Calculated properties

At the GFN1-xTB (tight binding) level, wurtzite gallium phosphide (P6₃mc, no. 186) shows an average volume per atom of 22.5 A^3/atom. In the lab, GaP (F-43m) shows a volume of 20.24 Å³/atom (diffraction).
At the GGA-PBEsol level, Sc₃PS₂ (Immm, no. 71) shows a ΔE_f of -1.89 eV atom⁻¹.